DFT results

According to HSE06, AsF5 in P63/mmc has a computed minimum direct band gap of 7.55 eV.

At the r2SCAN level, Nb₄V₂Si₅ (101) in Ibam, #72 shows an E_vac − E_F of 4.14 eV.

According to r²SCAN+rVV10, TmPd₂Sn (331) in Fm3̄m, #225 has a surface formation energy of 1.52 J m⁻².

According to r2SCAN, Na₂GeO₃ in Cmc2₁, #36 has a crystal density of 3.36 g/cm3, an E_hull (compound itself excluded from the hull) of -60 meV per atom and a cohesive energy of 4.37 eV per atom. When it is measured, the density is 3.31 g/cm³ (295 K).

According to r²SCANh, CaAl₂O(BO₃)₂ in R3̄c, #167 has a computed band-gap energy of 6.35 eV.

According to PBEsol+DMFT at 600 K, MgCoO₂ in P4/mmm, #123 (double counting: following, bands: pbesol, kelvin: 600) has a relative contribution of one type of magnetic ion to the states at the poorer band edge (DMFT) of 85 %.

According to r2SCAN, Sc₃S₄ in Cmmm, #65 has a crystal density of 3.13 g/cm3, an E_hull (compound itself excluded from the hull) of 6 meV per atom, a cohesive energy of 5.61 eV per atom and a N(E_F) of 0.26 per eV per atom.

At the r2SCAN level, Mg₃CrO₆ in R3̄, #148 shows a shear modulus G of 76 GPa and an elastic modulus of 196 GPa.

At the r2SCAN level, La₂SnTe in I4₁/amd, #141 shows a shear modulus G of 29 GPa and an elastic modulus of 73 GPa.

At the the RPA on the volume (on r²SCAN's orbitals) level, Cs₂CrF₆ in I4/mmm, #139 shows a V_RPA of 19.61 Å³ per atom. As measured, Cs2CrF6 (Fm-3m) has a volume of 20.40 Å³/atom (diffraction).

According to diffusion Monte Carlo on cohesion (with LDA's fixed nodes, against r²SCAN+rVV10), KTe₃O₆F in R3̄, #148 has a diffusion Monte Carlo correction to the cohesive energy of -0.30 eV per atom.

At the r2SCAN level, Fe₁₅Pd in Pm3̄m, #221 shows a shear modulus G of 66 GPa and an elastic modulus of 176 GPa.

At the r2SCAN level, CaIr₂Si₂ in I4/mmm, #139 (treated as non-magnetic) shows a shear modulus G of 101 GPa and an elastic modulus of 247 GPa.

At the r2SCAN level, VMn₂NiAs₂ in Pmc2₁, #26 shows a ΔE_f of -0.42 eV per atom.

At the r2SCAN level, the (102) surface of YFe2Ge2 in I4/mmm shows an E_vac − E_F of 3.81 eV.

According to r2SCAN, Mg5Au4Ge in P4/mmm has a ΔE_f of -0.49 eV per atom.